DFT results

copper phosphate (Cu3(PO4)2) [P-1]
functional: DFT-r2SCAN
gap slope with pressure: -43.1 meV/GPa
theoretical gap slope with log volume: 2.61 eV
theoretical least direct gap slope with log volume: 2.05 eV
log moment slope with log volume: 0.24
hydrostatic bulk modulus: 60.6 GPa

C12H12BrP [C2/m]
functional: r2SCAN+rVV10
gap slope with pressure: 3.2 meV/GPa
theoretical gap slope with log volume: -0.03 eV
theoretical least direct gap slope with log volume: -0.03 eV
hydrostatic bulk modulus: 11.0 GPa

SrZnS2 [Pnma]
functional: DFT-r2SCAN
gap slope with pressure: -105 meV/GPa
theoretical gap slope with log volume: 4.58 eV
theoretical least direct gap slope with log volume: 4.58 eV
hydrostatic bulk modulus: 43.7 GPa

Sr2ZrSe4 [Pbam]
functional: r2SCAN+rVV10
gap slope with pressure: -43.5 meV/GPa
theoretical gap slope with log volume: 2.16 eV
theoretical least direct gap slope with log volume: 2.16 eV
hydrostatic bulk modulus: 49.7 GPa

KClF6 [R-3]
functional: DFT-r2SCAN
gap slope with pressure: -4.6 meV/GPa
theoretical gap slope with log volume: 0.09 eV
theoretical least direct gap slope with log volume: -0.08 eV
hydrostatic bulk modulus: 19.9 GPa

Bi2WO4(TeO3)2 [C2/c]
functional: r2SCAN+rVV10
gap slope with pressure: -61.1 meV/GPa
theoretical gap slope with log volume: 3.72 eV
theoretical least direct gap slope with log volume: 3.19 eV
hydrostatic bulk modulus: 60.9 GPa

C8H16Br4S4Sn [Cmcm]
functional: r2SCAN+rVV10
gap slope with pressure: 16.7 meV/GPa
theoretical gap slope with log volume: -0.23 eV
theoretical least direct gap slope with log volume: -0.15 eV
hydrostatic bulk modulus: 14.0 GPa

Ca2NiTiO6 [R-3]
functional: r2SCAN+U
gap slope with pressure: 18.7 meV/GPa
theoretical gap slope with log volume: -3.59 eV
theoretical least direct gap slope with log volume: -3.59 eV
hydrostatic bulk modulus: 192 GPa

CrBr2Cl [C2/m]
functional: r2SCAN+U+rVV10
gap slope with pressure: -71.9 meV/GPa
theoretical gap slope with log volume: 1.33 eV
theoretical least direct gap slope with log volume: 0.82 eV
log moment slope with log volume: 0.10
hydrostatic bulk modulus: 18.5 GPa

Co2RhS4 [Imma]
functional: DFT-r2SCAN
gap slope with pressure: -35.3 meV/GPa
theoretical gap slope with log volume: 3.74 eV
theoretical least direct gap slope with log volume: 3.03 eV
log moment slope with log volume: 1.05
hydrostatic bulk modulus: 106 GPa

Rb2CeMnO4 [P2/m]
functional: r2SCAN+U
gap slope with pressure: -20.7 meV/GPa
theoretical gap slope with log volume: 1.68 eV
theoretical least direct gap slope with log volume: 1.68 eV
log moment slope with log volume: 0.03
hydrostatic bulk modulus: 81.2 GPa

SrZn2As2 [P-3m1]
functional: DFT-r2SCAN
gap slope with pressure: 42.4 meV/GPa
theoretical gap slope with log volume: -2.61 eV
theoretical least direct gap slope with log volume: -2.51 eV
hydrostatic bulk modulus: 61.6 GPa

In4Se3S [Pmn2_1]
functional: r2SCAN+rVV10
gap slope with pressure: -480 meV/GPa
theoretical gap slope with log volume: 6.57 eV
hydrostatic bulk modulus: 13.7 GPa

gadolinium vanadate (GdVO4) [P4/nbm]
functional: DFT-r2SCAN
gap slope with pressure: -1.0 meV/GPa
theoretical gap slope with log volume: 0.15 eV
theoretical least direct gap slope with log volume: 0.08 eV
log moment slope with log volume: 0.02
hydrostatic bulk modulus: 147 GPa
measured: GdVO4 (I41/amd): bulk modulus = 114.6 GPa (powder, ultrasonic measurements)

gamma-sodium tetrafluoroberyllate [Pnma]
functional: DFT-r2SCAN
gap slope with pressure: 110 meV/GPa
theoretical gap slope with log volume: -4.62 eV
theoretical least direct gap slope with log volume: -4.62 eV
hydrostatic bulk modulus: 42.1 GPa

potassium tetrabromoindate (KInBr4) [Pnna]
functional: r2SCAN+rVV10
gap slope with pressure: -6.4 meV/GPa
theoretical gap slope with log volume: 0.09 eV
theoretical least direct gap slope with log volume: 0.09 eV
hydrostatic bulk modulus: 13.7 GPa